First-principles data

Formula & Symmetry & Case & Theory & Average volume per atom [Å³/atom] & measured \\
\hline
Bi1 S2 Tl1 & R-3m & - & r²SCAN & 27.3 & volume 26.59 Å³/atom (295 K, diffraction) \\
Al & - & - & PBEsol & 16.1 & volume 16.60 Å³/atom (diffraction) \\
ordered PbSe$_{0.25}$Te$_{0.75}$ & R-3m & (0001) in-plane biaxial strain of +1.2% & CHGNet 0.3.0 (machine-learned potential) & 34.3 & - \\
Ga2 O6 Sc1 Y1 & P2$_{1}$/c & (001) in-plane biaxial strain of -3% & SevenNet-0 (machine-learned potential) & 11.9 & - \\